Computed values

compound; symmetry; case; measured; theory; remark; result
Mo₂O₉Zn₃ (102̄) surface; P2₁/m, #11; -; -; r²SCAN; -; surface formation energy 0.46 J m-2
DyRhSi; Pnma; -; -; r2SCAN with the coupling to phonons; -; Sommerfeld coefficient γ (r2SCAN, SOC-corrected where applicable) 4.29 mJ/(mol K²)
CdAlSbTe; R3m; temperature: 900, carriers: electrons, doping: 19; -; strained cells' stresses (r2SCAN+rVV10); -; longitudinal modulus CL as entered in AMSET 79 GPa
Ca₃O₄Zn (213̄0) surface; P6₃mc, #186; -; -; r²SCAN; -; ionization potential (IP) 4.52 eV
Sc2GeTe4; C2/m; (100) surface; -; r2SCAN+rVV10; -; ionization potential (IP) 4.95 eV
GaHgSbTe (112̄0) surface; R3m, #160; -; -; r2SCAN+rVV10; -; surface formation energy 0.41 J m-2
AlAs₂Na₃; Ibam, #72; -; -; r2SCAN+rVV10; -; bulk modulus B 25 GPa
CsLaHgTe3; Cmcm; -; -; r2SCAN+rVV10; -; calculated band-gap energy 1.43 eV
Ti3GeN2; P63/mmc; -; -; PBEsol with the coupling to phonons; -; linear specific heat coefficient 8.66 mJ/(mol K²)
Ca₄OP₂ (103) surface; I4/mmm, #139; -; -; r2SCAN+rVV10; -; surface formation energy 1.07 J m-2
TiZn2Al; P4/mmm; -; -; r2SCAN, intrinsic part, bands filled at 300 K; two meshes differ by 28; σSH (r2SCAN, spin ∥ spin current) 8 ħ/e S/cm
Hf2Ni3; I4/mmm; -; -; r2SCAN+rVV10; -; enthalpy of formation -0.43 eV per atom
Al₄LaY; F4̄3m, #216; -; -; r²SCAN; -; "percentage of the positive CTE contribution offset by negative-Grüneisen modes at 300 K (r2SCAN) 0.00 %; mean linear thermal expansion coefficient at 300 K within the full quasi-harmonic approximation (r2SCAN) 12.0 ppm/K"
LaNb₇O₁₂; P2₁/c, #14; -; -; r2SCAN+rVV10; -; enthalpy of formation -2.84 eV per atom
Ga2MoO6; P42/mnm; -; -; HSE; -; mean atomic volume 10.3 Å3/atom
FeVO4; Cmcm; -; FeVO4 (P-1): ordered moment 4.51 μB (for Fe, the largest of three sites, along the ellipse's major axis, at 2 K, by neutron diffraction); r²SCAN; -; "maximum magnetic moment on an individual atom 3.86 μ_B; magnetisation μ0M 0.00 T; magnetic energy difference ΔE = E_other − EFM (lowest-energy other order) -46 meV per magnetic atom"